DFT results

Calculations on In2SMoO8 in Cmmm with r2SCAN yield a volume of 11.0 Å³ per atom.
With MACE-MPA-0 (machine-learned potential), we obtain for MgPb5ZnTe7 in R3m a volume of 42.2 Å³ per atom.
Calculations on In3GaAlAs5 in R3m with r2SCAN yield a volume of 26.2 Å³ per atom.
Calculations on K2CaHfS4 in P2/m with r2SCAN yield a volume of 24.6 Å³ per atom.
With HSE06, we obtain for Mo2Ge in P4/nmm a volume of 15.4 Å³ per atom.
Calculations on NaCl-type AgCl with PET-OMAD-S (machine-learned potential) yield a volume of 20.2 Å³ per atom. Experimentally, AgCl (Fm-3m) has a volume of 21.33 Å³/atom (diffraction).
With rVV10, we obtain for Sr2MgCu in P4mm a volume of 31.4 Å³ per atom.
With HSE06, we obtain for PtBiTe in Pmn2_1 a volume of 26.0 Å³ per atom.